{"formula": "CaNiSb2", "sg": "P4/nmm", "xc": "mBEEF", "remark": "doubtful", "average DOS within approximately ±0.2 eV of the Fermi level [states/eV per atom]": 0.499}
{"formula": "RhNiCuZn", "sg": "F-43m", "case": "Cd substituting for Cu, 1 in 8", "xc": "DFT-r2SCAN", "a [Å]": 5.840, "average distance from the dopant site to its 8 nearest neighbors [Å]": 2.612, "volume change per atom [%]": 1.923}
{"formula": "Mg2BiPO6", "sg": "Cmcm", "observed": "Mg2BiPO6 (Pnma): volume 12.25 Å³/atom (diffraction)", "xc": "DFT-PBEsol", "volume [Å³ per atom]": 12.3}
{"formula": "rhombohedral MgB(11-20) surface", "sg": "R-3m", "case": "slab thickness = 9.4 Å", "xc": "HISS", "remark": "doubtful: it includes the strain energy of another functional's geometry", "specific surface energy [J m⁻²]": 1.83}
{"formula": "tetragonal Nb2Pt(101) surface", "sg": "I4/mcm", "case": "slab thickness = 8.0 Å", "xc": "HISS", "average DOS within approximately ±0.2 eV of the Fermi level [states/eV per atom]": 0.682}
{"formula": "L12 Ni3Fe", "sg": "Pm-3m", "case": "Au substituting for Fe, 1 in 8", "xc": "AM05", "average DOS within approximately ±0.4 eV of the Fermi level [states/eV per atom]": 0.912, "spin polarization P close to the Fermi level [%]": -56.73, "total magnetic moment per cell [μ_B]": 34.25, "largest single-site spin moment (m_max) [μ_B]": 2.882}
{"formula": "Y3AlN", "sg": "Cmcm", "case": "(110) surface, 10.2 Å film", "xc": "DFT-PBEsol", "specific surface energy [J m⁻²]": 1.25}
{"formula": "TaSn3S8", "sg": "C2/m", "case": "As substituting for S (site 3 of 4), 1 in 24", "xc": "MGGAC", "average DOS within approximately ±0.4 eV of the Fermi level [states/eV per atom]": 0.159}